Within HSE06, a (100)-oriented surface of ZrGaSe (space group P4/nmm, no. 129) (5.5 Å thick layer) is found to have an average DOS within approximately ±0.2 eV of the Fermi level of 0.313 states/eV per atom.
Within r2SCAN, a substitutional Ni impurity at the Rh site in Sr2Rh2Ga3 (space group C2/m, no. 12) (site fraction 1/8) is found to have an average distance from the dopant site to its 5 nearest neighbors of 2.498 Å and a per-atom volume change ΔV/V_0 of -0.599 %.
A substitutional Mg impurity at the Ti site in D019 trititanium aluminide (site fraction 1/18) was studied in HSE06 (remark: doubtful: it includes the strain energy of another functional's geometry), where its substitution energy E_sub equals 0.96 eV.
Within PBEsol, As substituting for C in K2PtC6N6 (space group P-31m) (1 in 18) is found to have a total spin moment per cell of 1 Bohr magnetons and a maximum local spin moment of 0.413 Bohr magnetons.
Within PBEsol+DMFT, RhNi3Se8 (space group P-3m1, no. 164) is found to have a long-time d-shell moment in the paramagnet (maximum over sites) of 0.068 Bohr magnetons, a largest instantaneous d-shell magnetic moment of 1.207 Bohr magnetons and a quasiparticle mass enhancement factor m*/m_b of 1.115.
Within MACE-MPA-0 (machine-learned potential), TaNi3 (space group P63/mmc) is found to have a V/N of 12.3 Å³ per atom. Measurements on TaNi3 (Pmmn) find a volume of 12.34 Å³/atom (diffraction).
Within HSE06, a neutral Ga-on-Sc antisite defect (13-fold site) in Sc6NiGa2 (space group P-62m, no. 189) (27-atom simulation cell) (remark: doubtful) is found to have a total spin moment per cell of 8.071 Bohr magnetons.
Within r2SCAN, a neutral Sn-on-Ge antisite defect in Sn3GeSi2 (space group Cm, no. 8) (36-atom simulation cell) is found to have an average outward breathing displacement of the defect's nearest neighbours of 0.137 Å and a maximum displacement of a host atom from its unrelaxed position of 0.138 Å.